Computed values

As measured, unstrained ZnS (16-layer polytype, P63mc) has a volume of 19.78 Å³/atom (diffraction).
Task: estimate the DFT (PBEsol) result for hexagonal ZnS (#186) (ε_biax = +2% in the (0001) plane).
Answer: mean atomic volume 20 Å3/atom

Measurements on SiO2 (P3221) at ambient pressure find a volume of 12.56 Å³/atom (diffraction).
Task: estimate the rigid-ion Morse (force field) result for pyrite-type SiO2 (Pa-3) (at 8 GPa).
Answer: mean atomic volume 8 Å3/atom

Task: estimate the DFT (PBE) result for trigonal GaAl2P3 (#156).
Answer: mean atomic volume 21 Å3/atom

Task: estimate the MACE-MPA-0 (machine-learned potential) result for NbTa3O8 (P4/mmm).
Answer: mean atomic volume 11 Å3/atom